[r2SCAN] V₄C₂PS [No. 187]: e-ph resistivity at 300 K (I ∥ ab) = 34.89 uOhm cm, phonon contribution to the c-axis resistivity at 300 K = 36.20 uOhm cm, electron-phonon coupling constant λ = 0.560, electron mean free path at 300 K = 3.557 nm
[PBEsol] Sr₂ZnGa₃Al₄ [No. 115], on the lattice of La2ZnGa3Al4: e-ph resistivity at 300 K (I ∥ ab) = 16.48 uOhm cm, phonon contribution to the c-axis resistivity at 300 K = 99.96 uOhm cm, electron-phonon coupling constant λ = 0.333, electron mean free path at 300 K = 10.54 nm
[r2SCAN] V₂Ta₃ [No. 166], on the lattice of V2Mo3: e-ph resistivity at 300 K (I ∥ ab) = 24.80 uOhm cm, phonon contribution to the c-axis resistivity at 300 K = 21.34 uOhm cm, electron-phonon coupling constant λ = 0.882, electron mean free path at 300 K = 2.835 nm
[PBEsol] Zr6CB5 [P4/mmm], on the lattice of Zr6CN5: e-ph resistivity at 300 K (I ∥ ab) = 7.130 uOhm cm, phonon contribution to the c-axis resistivity at 300 K = 10.32 uOhm cm, electron-phonon coupling constant λ = 0.414, electron mean free path at 300 K = 10.31 nm
[r2SCAN] SrAl [No. 194] (remark: doubtful): e-ph resistivity at 300 K (I ∥ ab) = 25.39 uOhm cm, phonon contribution to the c-axis resistivity at 300 K = 74.90 uOhm cm, electron-phonon coupling constant λ = 0.154, electron mean free path at 300 K = 17.16 nm
[r2SCAN] ZrZn₂Ga [No. 123]: e-ph resistivity at 300 K (I ∥ ab) = 12.01 uOhm cm, phonon contribution to the c-axis resistivity at 300 K = 15.43 uOhm cm, electron-phonon coupling constant λ = 0.257, electron mean free path at 300 K = 13.25 nm
[PBEsol] Mo [No. 229], +0.8% biaxial strain in the (111) plane: e-ph resistivity at 300 K (I ∥ ab) = 5.460 uOhm cm, phonon contribution to the c-axis resistivity at 300 K = 5.432 uOhm cm, electron-phonon coupling constant λ = 0.432, electron mean free path at 300 K = 12.50 nm [experiment: unstrained Mo (Im-3m): resistivity = 5.17 μΩ cm (273 K), resistivity = 5.2 μΩ cm (bulk), electron–phonon coupling constant = 0.41 (by McMillan's formula, inverted McMillan formula from Tc and the Debye temperature)]
[r2SCAN] SrTaN₂ [No. 166], on the lattice of CaTaN2: e-ph resistivity at 300 K (I ∥ ab) = 26.26 uOhm cm, phonon contribution to the c-axis resistivity at 300 K = 33.47 uOhm cm, electron-phonon coupling constant λ = 0.745, electron mean free path at 300 K = 4.241 nm
[r2SCAN] MgY₄Ga₃ [No. 123]: e-ph resistivity at 300 K (I ∥ ab) = 36.88 uOhm cm, phonon contribution to the c-axis resistivity at 300 K = 34.47 uOhm cm, electron-phonon coupling constant λ = 0.351, electron mean free path at 300 K = 6.388 nm
[r2SCAN] RuPtAl2 [P4/mmm]: e-ph resistivity at 300 K (I ∥ ab) = 2.726 uOhm cm, phonon contribution to the c-axis resistivity at 300 K = 3.726 uOhm cm, electron-phonon coupling constant λ = 0.079, electron mean free path at 300 K = 76.30 nm
[r2SCAN] HfZrNbN3 [P63mc]: e-ph resistivity at 300 K (I ∥ ab) = 45.29 uOhm cm, phonon contribution to the c-axis resistivity at 300 K = 43.26 uOhm cm, electron-phonon coupling constant λ = 0.357, electron mean free path at 300 K = 9.326 nm
[r2SCAN] AuPd [No. 141], on the lattice of PtPd: e-ph resistivity at 300 K (I ∥ ab) = 2.950 uOhm cm, phonon contribution to the c-axis resistivity at 300 K = 3.525 uOhm cm, electron-phonon coupling constant λ = 0.067, electron mean free path at 300 K = 52.73 nm [experiment: unstrained AuPd (alloy, Fm-3m): resistivity = 23.53 μΩ cm (293 K, recommended value from a critical evaluation of measurements)]
[r2SCAN] ZrRhAuZn [I-4m2] (remark: doubtful): e-ph resistivity at 300 K (I ∥ ab) = 35.34 uOhm cm, phonon contribution to the c-axis resistivity at 300 K = 54.01 uOhm cm, electron-phonon coupling constant λ = 0.120, electron mean free path at 300 K = 25.20 nm
[r2SCAN] HfCuNi [No. 107], on the lattice of HfPdNi: e-ph resistivity at 300 K (I ∥ ab) = 18.72 uOhm cm, phonon contribution to the c-axis resistivity at 300 K = 21.89 uOhm cm, electron-phonon coupling constant λ = 0.298, electron mean free path at 300 K = 8.698 nm
[r2SCAN] TiTaCu2Ge4 [P4mm]: e-ph resistivity at 300 K (I ∥ ab) = 13.55 uOhm cm, phonon contribution to the c-axis resistivity at 300 K = 56.93 uOhm cm, electron-phonon coupling constant λ = 0.159, electron mean free path at 300 K = 17.20 nm
[r2SCAN] La₂Al₂Se [No. 166]: e-ph resistivity at 300 K (I ∥ ab) = 61.23 uOhm cm, phonon contribution to the c-axis resistivity at 300 K = 66.58 uOhm cm, electron-phonon coupling constant λ = 0.380, electron mean free path at 300 K = 5.432 nm
[PBEsol] fcc Ir [No. 225], -2.25% uniaxial strain along [111]: e-ph resistivity at 300 K (I ∥ ab) = 4.123 uOhm cm, phonon contribution to the c-axis resistivity at 300 K = 4.221 uOhm cm, electron-phonon coupling constant λ = 0.392, electron mean free path at 300 K = 9.442 nm [experiment: unstrained Ir (Fm-3m): resistivity = 5.1 μΩ cm (295 K, residual resistivity subtracted), electron–phonon coupling constant = 0.34 (by McMillan's formula, inverted McMillan formula from Tc and the Debye temperature); unstrained Ir (ccp, Fm-3m): resistivity = 4.71 μΩ cm (273 K)]
[PBEsol] CoAuIn₃ [No. 156], at 9 GPa: e-ph resistivity at 300 K (I ∥ ab) = 7.164 uOhm cm, phonon contribution to the c-axis resistivity at 300 K = 14.38 uOhm cm, electron-phonon coupling constant λ = 0.131, electron mean free path at 300 K = 22.11 nm
[PBEsol] Hf₂CSn [No. 166]: e-ph resistivity at 300 K (I ∥ ab) = 16.65 uOhm cm, phonon contribution to the c-axis resistivity at 300 K = 53.90 uOhm cm, electron-phonon coupling constant λ = 0.494, electron mean free path at 300 K = 6.131 nm
[r2SCAN] Ti₄C₂AsP [No. 187], on the lattice of Ti4C2SbP: e-ph resistivity at 300 K (I ∥ ab) = 82.25 uOhm cm, phonon contribution to the c-axis resistivity at 300 K = 76.63 uOhm cm, electron-phonon coupling constant λ = 0.978, electron mean free path at 300 K = 1.902 nm
[r2SCAN] Mo₂RuNi [No. 123]: e-ph resistivity at 300 K (I ∥ ab) = 13.66 uOhm cm, phonon contribution to the c-axis resistivity at 300 K = 12.35 uOhm cm, electron-phonon coupling constant λ = 0.546, electron mean free path at 300 K = 6.981 nm
[r2SCAN] MgZr [No. 129]: e-ph resistivity at 300 K (I ∥ ab) = 16.74 uOhm cm, phonon contribution to the c-axis resistivity at 300 K = 29.40 uOhm cm, electron-phonon coupling constant λ = 0.354, electron mean free path at 300 K = 11.01 nm
[r2SCAN] Ag₂Cu₃ [No. 166]: e-ph resistivity at 300 K (I ∥ ab) = 3.855 uOhm cm, phonon contribution to the c-axis resistivity at 300 K = 5.513 uOhm cm, electron-phonon coupling constant λ = 0.181, electron mean free path at 300 K = 25.56 nm
[PBEsol] LaScNi4In2 [P-6m2], on the lattice of LaYNi4In2: e-ph resistivity at 300 K (I ∥ ab) = 21.83 uOhm cm, phonon contribution to the c-axis resistivity at 300 K = 57.33 uOhm cm, electron-phonon coupling constant λ = 0.383, electron mean free path at 300 K = 5.280 nm
[PBEsol] CaPtAs [No. 187]: e-ph resistivity at 300 K (I ∥ ab) = 19.47 uOhm cm, phonon contribution to the c-axis resistivity at 300 K = 84.71 uOhm cm, electron-phonon coupling constant λ = 0.626, electron mean free path at 300 K = 5.343 nm [experiment: CaPtAs (tetragonal noncentrosymmetric CaPtAs type, I41md): electron–phonon coupling constant = 0.5 (ceramic, by McMillan's formula, specific heat and Tc)]
[PBEsol] RuCo₂NiSi₈ [No. 123], +3% biaxial strain in the (001) plane, other dimensions held: e-ph resistivity at 300 K (I ∥ ab) = 55.24 uOhm cm, phonon contribution to the c-axis resistivity at 300 K = 62.26 uOhm cm, electron-phonon coupling constant λ = 1.249, electron mean free path at 300 K = 2.249 nm
[PBEsol] Ir2Au [I4/mmm], on the lattice of Ir2Pt: e-ph resistivity at 300 K (I ∥ ab) = 11.07 uOhm cm, phonon contribution to the c-axis resistivity at 300 K = 10.17 uOhm cm, electron-phonon coupling constant λ = 0.410, electron mean free path at 300 K = 6.946 nm
[r2SCAN] Hf2CSb [P63/mmc]: e-ph resistivity at 300 K (I ∥ ab) = 20.17 uOhm cm, phonon contribution to the c-axis resistivity at 300 K = 32.65 uOhm cm, electron-phonon coupling constant λ = 0.538, electron mean free path at 300 K = 5.974 nm
[r2SCAN] AuNi₅Sn₂ [No. 139]: e-ph resistivity at 300 K (I ∥ ab) = 19.89 uOhm cm, phonon contribution to the c-axis resistivity at 300 K = 30.61 uOhm cm, electron-phonon coupling constant λ = 0.202, electron mean free path at 300 K = 8.181 nm
[r2SCAN] Sc₄SbS₄ [No. 87]: e-ph resistivity at 300 K (I ∥ ab) = 57.11 uOhm cm, phonon contribution to the c-axis resistivity at 300 K = 33.69 uOhm cm, electron-phonon coupling constant λ = 0.267, electron mean free path at 300 K = 7.223 nm
[PBEsol] SnAs [P63/mmc]: e-ph resistivity at 300 K (I ∥ ab) = 15.36 uOhm cm, phonon contribution to the c-axis resistivity at 300 K = 9.011 uOhm cm, electron-phonon coupling constant λ = 0.354, electron mean free path at 300 K = 14.21 nm [experiment: SnAs (Fm-3m): resistivity = 50 μΩ cm (298 K), electron–phonon coupling constant = 0.62 (by McMillan's formula, from transport and heat capacity measurements)]
[r2SCAN] WMo2 [P4/mmm]: e-ph resistivity at 300 K (I ∥ ab) = 6.363 uOhm cm, phonon contribution to the c-axis resistivity at 300 K = 6.628 uOhm cm, electron-phonon coupling constant λ = 0.370, electron mean free path at 300 K = 12.96 nm